First-principles data

Task: estimate the r2SCAN result for the (102) face of Ca$_3$Pt$_2$Cu [Pnma].
Answer: work function φ 2.89 eV

Task: estimate the r2SCAN+rVV10 result for the (111) face of Rb$_3$NbTe$_2$Se$_2$ [Fmm2] (remark: may be polar).
Answer: E$_{surf}$ 0.28 J/m2

Q: What does r2SCAN+rVV10 give for the neutral Te vacancy ($\mathrm{V_{Te}}$) in MgZn$_3$Te$_4$ [I$\bar{4}$2m]?
A: The vacancy-induced change in total magnetic moment is 0.00 μ_B.

Task: estimate the r2SCAN result for the (11$\bar{2}$2) face of ditantalum nitride [P$\bar{3}$1m].
Answer: E$_{surf}$ 2.98 J/m2

Task: estimate the r2SCAN+rVV10, from the Fermi surface result for rock salt hafnium nitride [Fm$\bar{3}$m].
Answer: mean plasma frequency 9.40 eV
In experiments on HfN (Fm-3m), the plasma energy is 8.01 eV (film, 295 K, Drude-Lorentz fit to published optical spectra).

Q: What does r2SCAN give for Er$_2$GeS [R$\bar{3}$m]?
A: The mean atomic volume is 22.6 Å3/atom.

Task: estimate the r2SCAN result for Cu$_3$PSe$_2$S$_2$ [Cmm2] (without spin polarization).
Answer: volumetric mass density 4.08 g/cm^3 and cohesive energy E$_c$ 3.35 eV/atom

Task: estimate the revTPSS result for TaW$_5$ [Cmmm].
Answer: theoretical electronic band gap 0.00 eV